Simulation summary

When BiScAl2N4 (R-3m) is calculated with PBEsol, the density is 6.887 g/cm³, the mean distance to the nearest neighbour is 2.161 Å, the lattice constant a is 3.115 Å, the lattice constant c is 31.33 Å and the mean distance from the Bi site to its 6 nearest neighbours is 2.511 Å.

We ran PBEsol on L1₁-ordered PtCu (at 5 GPa) and found that its calculated band gap is 0.00 eV.

In the lab, unstrained LaSe (NaCl type, Fm-3m) shows a Debye temperature of 231 K (calorimetric, from specific heat at helium temperatures). When lanthanum monoselenide (LaSe) (Fm-3m) (on the lattice of LaSb) is calculated with MACE-MPA-0 (machine-learned potential), the longitudinal speed of sound in a polycrystal is 3.099 km/s, the transverse speed of sound in a polycrystal is 1.893 km/s and the elastic Debye temperature is 189.6 K.

When Heusler YAu2In (Fm-3m) is calculated with r2SCAN (remark: doubtful: it includes the strain energy of another functional's geometry), the formation energy is -0.78 eV per atom.

In the lab, unstrained SnO2 (P42/mnm) shows an electron mass of 0.3 m_e (density-of-states). When rutile tin dioxide (P42/mnm) (-1.6% biaxial strain in the (001) plane) is calculated with PBE+rVV10L, the electron effective mass is 0.18 electron masses.

We ran LDA on hexagonal close-packed zinc (at 20 GPa) and found that its density of states within about 0.2 eV of the Fermi level is 0.120 states/eV per atom.

When C15 Rh2La (Fd-3m) is calculated with PBE, the density of states within about 0.2 eV of the Fermi level is 0.471 states/eV per atom.

When PtCu3 (Pmmm) is calculated with LDA, the volume is 11.9 Å³ per atom.

Experimentally, unstrained ZnO (P63mc) has a thermal conductivity of 54 W/(m K) (single crystal, along c, 300 K). Experimentally, unstrained ZnO (hexagonal, P63mc) has a thermal conductivity of 54 W/(m K) (300 K, mean over crystal axes). Experimentally, unstrained ZnO (wurtzite, P63mc) has a thermal conductivity of 60 W/(m K) (in the basal plane). When wurtzite ZnO (P63mc) (-0.8% biaxial strain in the (0001) plane) is calculated with PET-MAD-S 1.6 (machine-learned potential), the mean lattice thermal conductivity at 300 K is 55.88 W/(m K), the lattice thermal conductivity across the c axis at 300 K is 50.74 W/(m K), the lattice thermal conductivity along the c axis at 300 K is 66.15 W/(m K) and the mean lattice thermal conductivity at 300 K with a single isotope of each element is 63.05 W/(m K).

When rock-salt NbC (Fm-3m) is calculated with r2SCAN, the density of states within about 0.4 eV of the Fermi level is 0.340 states/eV per atom.

When tantalum diantimonide (TaSb2) (I4/mcm) is calculated with PBEsol, the resistivity times mean free path, ρλ (along c) is 9.860 10⁻¹⁶ Ω m².

As measured, AgGaTe2 (I-42d) has a longitudinal speed of sound of 2.99 km/s and a Debye temperature of 212 K (chalcopyrite). We ran PET-OMAD-S (machine-learned potential) on chalcopyrite silver gallium telluride and found that its elastic constant C44 is 23.33 GPa, its Poisson's ratio (Hill average) is 0.332, its longitudinal speed of sound in a polycrystal is 3.397 km/s, its transverse speed of sound in a polycrystal is 1.702 km/s and its elastic Debye temperature is 182.9 K.